LDA gives diamond cubic Si [Fd-3m] a cell volume per atom of 20 Å3/atom. In experiments on it, the volume is 20.02 Å³/atom (diffraction).
PBE gives tetragonal WVO5 [I4mm, No. 107] a cell volume per atom of 17 Å3/atom.
PBE gives wurtzite ZnTe [P63mc, No. 186] (uniaxial strain ∥ [0001]: -1%) a cell volume per atom of 31 Å3/atom. As measured, unstrained ZnTe (P63mc) has a volume of 27.59 Å³/atom (diffraction).
PBE+U gives tetragonal CrCuTl4F8 [P4/mmm, No. 123] a cell volume per atom of 18 Å3/atom.